{"compound": "MnP2", "space_group": "Pnnm, no. 58", "method": "r²SCAN", "maximum local spin magnetic moment μ_spin within a sphere [Bohr magnetons]": 1.68, "energy of the lowest competing magnetic order relative to the lowest altermagnetic order [meV per magnetic atom]": -44}
{"compound": "HgTiI3", "space_group": "P-6c2, no. 188", "method": "r2SCAN+U+rVV10", "maximum local spin magnetic moment μ_spin within a sphere [Bohr magnetons]": 0.92, "average spin splitting within 1 eV below the valence band maximum [eV]": 0.020, "mean spin-splitting energy over the first 1 eV of the unoccupied bands [eV]": 0.014, "energy of the lowest competing magnetic order relative to the lowest altermagnetic order [meV per magnetic atom]": 0.0}
{"compound": "CsIrF6", "space_group": "R-3, no. 148", "method": "r²SCAN", "maximum local spin magnetic moment μ_spin within a sphere [Bohr magnetons]": 0.92}
{"compound": "K3Mn2Cl7", "space_group": "I4/mmm, no. 139", "method": "r2SCAN+U+rVV10", "maximum local spin magnetic moment μ_spin within a sphere [Bohr magnetons]": 4.42}
{"compound": "Nb2Mn3Ga", "space_group": "C2, no. 5", "method": "r²SCAN", "maximum local spin magnetic moment μ_spin within a sphere [Bohr magnetons]": 3.11}
{"compound": "Mn2V3W(PO4)6", "space_group": "P1, no. 1", "method": "r2SCAN+U", "maximum local spin magnetic moment μ_spin within a sphere [Bohr magnetons]": 4.32}
{"compound": "NiAu2InO6", "space_group": "C2/c, no. 15", "method": "r2SCAN+U", "maximum local spin magnetic moment μ_spin within a sphere [Bohr magnetons]": 1.03}
{"compound": "CuMg2Cl6", "space_group": "C2/m", "method": "r2SCAN+U+rVV10", "maximum local spin magnetic moment μ_spin within a sphere [Bohr magnetons]": 0.63}
{"compound": "Zr2CoIr", "space_group": "Amm2, no. 38", "method": "r²SCAN", "maximum local spin magnetic moment μ_spin within a sphere [Bohr magnetons]": 1.08}
{"compound": "Rb3CuF6", "space_group": "I4/m", "method": "r²SCAN", "maximum local spin magnetic moment μ_spin within a sphere [Bohr magnetons]": 1.22}
{"compound": "CuWO4", "space_group": "P21/c, no. 14", "observed": "CuWO4 (triclinic cuproscheelite, P-1): ordered moment 0.67 μB (for Cu)", "method": "r2SCAN+U", "maximum local spin magnetic moment μ_spin within a sphere [Bohr magnetons]": 0.72, "energy of the lowest competing magnetic order relative to the lowest altermagnetic order [meV per magnetic atom]": -13}
{"compound": "VFeSi", "space_group": "Amm2", "method": "r²SCAN", "maximum local spin magnetic moment μ_spin within a sphere [Bohr magnetons]": 2.10}
{"compound": "SrY", "space_group": "P4/nmm", "method": "r²SCAN", "maximum local spin magnetic moment μ_spin within a sphere [Bohr magnetons]": 0.13}
{"compound": "Ti4Nb3Bi", "space_group": "P4/mmm", "method": "r²SCAN", "maximum local spin magnetic moment μ_spin within a sphere [Bohr magnetons]": 0.88}
{"compound": "AlTi3S6", "space_group": "C2/c, no. 15", "method": "r²SCAN", "maximum local spin magnetic moment μ_spin within a sphere [Bohr magnetons]": 0.74, "energy of the lowest competing magnetic order relative to the lowest altermagnetic order [meV per magnetic atom]": -6.3}
{"compound": "Yb-124 (Ba2YbCu4O8)", "method": "r²SCAN", "maximum local spin magnetic moment μ_spin within a sphere [Bohr magnetons]": 0.87}
{"compound": "Hf2TiCo2Si3", "space_group": "Cmcm, no. 63", "method": "r²SCAN", "maximum local spin magnetic moment μ_spin within a sphere [Bohr magnetons]": 0.71, "energy of the lowest competing magnetic order relative to the lowest altermagnetic order [meV per magnetic atom]": -26}
{"compound": "AgCo2GaF8", "space_group": "C2/m, no. 12", "method": "r2SCAN+U", "maximum local spin magnetic moment μ_spin within a sphere [Bohr magnetons]": 2.64}
{"compound": "Ba3Cu2O5", "space_group": "Immm, no. 71", "method": "r²SCAN", "maximum local spin magnetic moment μ_spin within a sphere [Bohr magnetons]": 0.44}
{"compound": "Sr2MnGe2O7", "space_group": "P-421m, no. 113", "observed": "ordered moment 3.99 μB (for Mn, 2.5 K, neutron powder diffraction)", "method": "r2SCAN+U", "maximum local spin magnetic moment μ_spin within a sphere [Bohr magnetons]": 4.04, "average spin splitting within 1 eV below the valence band maximum [eV]": 0.000, "mean spin-splitting energy over the first 1 eV of the unoccupied bands [eV]": 0.00}
{"compound": "La2MnInSe5", "space_group": "Cmc21, no. 36", "method": "r2SCAN+rVV10", "maximum local spin magnetic moment μ_spin within a sphere [Bohr magnetons]": 4.12, "energy of the lowest competing magnetic order relative to the lowest altermagnetic order [meV per magnetic atom]": -1.2}
{"compound": "Sc5NiTe2", "space_group": "Pbam, no. 55", "method": "r²SCAN", "maximum local spin magnetic moment μ_spin within a sphere [Bohr magnetons]": 0.48, "energy of the lowest competing magnetic order relative to the lowest altermagnetic order [meV per magnetic atom]": -3.6}
{"compound": "Sc8Fe2Zn", "space_group": "Imm2, no. 44", "method": "r²SCAN", "maximum local spin magnetic moment μ_spin within a sphere [Bohr magnetons]": 2.37, "energy of the lowest competing magnetic order relative to the lowest altermagnetic order [meV per magnetic atom]": -13}
{"compound": "Mg11Mn2O13", "space_group": "Immm, no. 71", "method": "r2SCAN+U", "maximum local spin magnetic moment μ_spin within a sphere [Bohr magnetons]": 4.15}
{"compound": "KBiMnBr6", "space_group": "P-31c, no. 163", "method": "r2SCAN+U+rVV10", "maximum local spin magnetic moment μ_spin within a sphere [Bohr magnetons]": 4.57}
{"compound": "MgZrCo2", "space_group": "P4/mmm, no. 123", "method": "r²SCAN", "maximum local spin magnetic moment μ_spin within a sphere [Bohr magnetons]": 1.35}
{"compound": "Li4AlRuO6", "space_group": "C2, no. 5", "method": "r²SCAN", "maximum local spin magnetic moment μ_spin within a sphere [Bohr magnetons]": 1.59}
{"compound": "Cu4CoS4", "space_group": "I-42m, no. 121", "method": "r²SCAN", "maximum local spin magnetic moment μ_spin within a sphere [Bohr magnetons]": 2.23}
{"compound": "ScCrIr4Ga2", "space_group": "P4/mmm", "method": "r²SCAN", "maximum local spin magnetic moment μ_spin within a sphere [Bohr magnetons]": 2.43}
{"compound": "BaN2", "space_group": "I4/mmm, no. 139", "method": "r²SCAN", "maximum local spin magnetic moment μ_spin within a sphere [Bohr magnetons]": 0.24}
{"compound": "Ti2TaZn2", "space_group": "I4/mmm, no. 139", "method": "r²SCAN", "maximum local spin magnetic moment μ_spin within a sphere [Bohr magnetons]": 0.55}
{"compound": "BaFe2I8", "space_group": "C2/m", "method": "r2SCAN+U+rVV10", "maximum local spin magnetic moment μ_spin within a sphere [Bohr magnetons]": 3.82}